DFT results

Q: What does HSE give for ZrNb4VN6 (R3)?
A: The DOS near E_F (about ±0.4 eV) is 0.245 states/eV per atom.

Task: estimate the HSE result for gold incorporated on the silicon sublattice (Au_Si) in chalcopyrite As2SiZn (I-42d, tetragonal) (1 in 10).
Answer: calculated widest band gap in the vicinity of the Fermi level 1.307 eV and calculated occupied-unoccupied gap 0.000 eV
In experiments on undoped As2SiZn (I-42d), the band gap is 1.7 eV.

Task: estimate the r²SCAN result for NiRu(11-20) surface (P3m1, trigonal) (3.9 Å film).
Answer: average nearest-neighbor distance ⟨d_NN⟩ 2.381 Å, distance between the top and bottom atomic planes of the slab 2.486 Å and minimum interatomic distance 2.270 Å

Q: What does r²SCAN give for a neutral selenium vacancy (V_Se) (next to 2 Cr and 1 Se) in AuCrSe4 (P2/m, monoclinic) (24-atom cell, from the pure elements)?
A: The E_form is 1.34 eV.

Task: estimate the r2SCAN+SOC result for SnTa8(1 0 0) surface (I4/mmm, tetragonal) (9.8 Å film).
Answer: work function Φ 3.98 eV

Task: estimate the PET-OMat-S (machine-learned potential) result for Nb2Sn2Te3S3Se2 (Cm) (remark: doubtful: it includes the strain energy of another functional's geometry).
Answer: enthalpy of mixing ΔH_mix from the Pm end members NbSnS3Se and NbSnTe3Se 1.889 meV/atom

Task: estimate the r²SCAN result for Fe3MnPdPt (Pmm2, orthorhombic).
Answer: length of lattice vector a 2.720 Å, cell length b 3.837 Å, length of lattice vector c 7.900 Å, crystallographic density D_x 10.55 g/cm^3, average nearest-neighbor distance ⟨d_NN⟩ 2.591 Å and minimum interatomic distance 2.574 Å

Task: estimate the HSE result for cobalt incorporated on the manganese sublattice (Co_Mn) in GaGeMn (P4/nmm, tetragonal) (1 in 8).
Answer: DOS near E_F (about ±0.4 eV) 0.262 states/eV per atom, spin polarisation in the vicinity of the Fermi level -14.39 %, cell spin magnetic moment 26.24 μB and highest spin moment of any atom 3.848 μB

Q: What does PET-OMat-S (machine-learned potential) give for neutral carbon in an interstitial position (C_i) in Pt3Se4 (R-3m, rhombohedral) (28-atom cell, Se-rich) (remark: doubtful: it includes the strain energy of another functional's geometry)?
A: The E_form is 4.06 eV.

Q: What does GGA-PBEsol give for Zr substituting for Ta (4-fold site) in Ta5B2Ge (Fmmm) (1 in 20)?
A: The substitution energy E_sub is 1.00 eV.

Task: estimate the HSE result for AlPd4Pt27 (Pm-3m, cubic).
Answer: DOS near E_F (about ±0.4 eV) 1.033 states/eV per atom

Task: estimate the MACE-MPA-0 (machine-learned potential) result for a neutral cadmium antisite on the gallium site (Cd_Ga) in CdGa2O6Si (P-3m1, trigonal) (40-atom cell, from the pure elements).
Answer: E_form 3.56 eV